DFT results

compound; symmetry; system; theory; remark; result; measured
Cu3Ni; I4/mmm; -1% uniaxial strain along [100]; WC; doubtful: the average over energy may be far from the value at the Fermi level itself, and can even change the other way; density of states within about 0.2 eV of the Fermi level 0.475 states/eV per atom; -
HfTa3C4; Pm-3m; +2% biaxial strain in the (111) plane; PBE; -; "density of states within about 0.2 eV of the Fermi level 0.292 states/eV per atom; energy relative to the unstrained cell 16.25 meV/atom; mean in-plane stress, positive in tension 11.16 GPa"; -
LaYC2I2; Cm, #8; (001) plane strained biaxially by +3.6%, remaining dimensions unchanged; PBE+D3(BJ); -; "density of states within about 0.2 eV of the Fermi level 0.312 states/eV per atom; energy relative to the unstrained cell 15.66 meV/atom; mean in-plane stress, positive in tension 2.819 GPa"; -
TaZrC; P3m1; -; revTPSS; -; "density of states within about 0.2 eV of the Fermi level 0.973 states/eV per atom; mean Fermi velocity 2.890 10⁵ m/s"; -
R-phase BFO; -; -; revPBE; not the ground state; "density of states within about 0.2 eV of the Fermi level 0.596 states/eV per atom; spin polarisation near the Fermi level -58.73 %; largest spin moment on one atom 3.306 μB"; ordered moment = 3.9 μB (for Fe, give or take 0.2, including the spin that spreads onto neighbouring oxygen, at 5 K, by inelastic neutron scattering, on a single crystal)
Fe2NF; R3m, #160; -; PBEsol; -; "density of states within about 0.2 eV of the Fermi level 0.662 states/eV per atom; mean Fermi velocity 1.759 10⁵ m/s; spin polarisation near the Fermi level -59.33 %; largest spin moment on one atom 2.914 μB"; -
InBSb2; P-4m2; +3% uniaxial strain along [001]; RPBE; doubtful; density of states within about 0.2 eV of the Fermi level 0.141 states/eV per atom; -
RuO2; P42/mnm; -; PBEsol; -; density of states within about 0.2 eV of the Fermi level 0.597 states/eV per atom; -
La3Tl; Pm-3m, #221; biaxial ε∥ = +1.2%, (001) plane; LDA; -; "density of states within about 0.2 eV of the Fermi level 1.439 states/eV per atom; mean Fermi velocity 2.651 10⁵ m/s"; -
MgFeO3; R-3, #148; biaxial ε∥ = +4.5%, (0001) plane; PBE; -; "density of states within about 0.2 eV of the Fermi level 0.607 states/eV per atom; spin polarisation near the Fermi level -100 %; largest spin moment on one atom 1.740 μB; energy relative to the unstrained cell 39.99 meV/atom; mean in-plane stress, positive in tension 14.27 GPa"; -
IrCoNiSi6; I4mm, #107; at a pressure of 6 GPa; r2SCAN; -; density of states within about 0.2 eV of the Fermi level 0.259 states/eV per atom; -
Cu2ZnSnO4; P-3m1, #164; -; PBE; doubtful: the smearing may have much effect on the result; "density of states within about 0.2 eV of the Fermi level 0.576 states/eV per atom; largest spin moment on one atom 0.001 μB"; -
HfTi3CN3; Amm2; on the lattice of HfZr3CN3; rVV10; -; density of states within about 0.2 eV of the Fermi level 0.451 states/eV per atom; -
ZrTiBr3Cl3; P31m, #157; biaxial ε∥ = -0.5%, (0001) plane; PBE+D3(BJ); -; "density of states within about 0.2 eV of the Fermi level 0.537 states/eV per atom; spin polarisation near the Fermi level 80.17 %; largest spin moment on one atom 0.322 μB; energy relative to the unstrained cell 0.225 meV/atom; mean in-plane stress, positive in tension -0.134 GPa"; -
KInOSe; Pmm2, #25; [100] axis strained by +2.4%, remaining dimensions unchanged; LAK; -; density of states within about 0.2 eV of the Fermi level 0.058 states/eV per atom; -
NbMoS3Se; -; isolated sheet; PBEsol; -; density of states within about 0.2 eV of the Fermi level 0.468 states/eV per atom; -